{"compound": "indium monotelluride", "space_group": "P-6m2", "system": "isolated sheet, 1L", "method": "PBE+D3(BJ)", "calculated smallest direct gap [eV]": 1.726, "lab value": "InTe (P63/mmc): band gap = 1.8 eV (film, 2 layers, scanning tunnelling spectroscopy)"}
{"compound": "PtNiGeSi", "space_group": "Pmn21", "system": "(1 0 0) facet, 10.7 Å slab", "method": "DFT-r2SCAN", "calculated band gap [eV]": 0.00}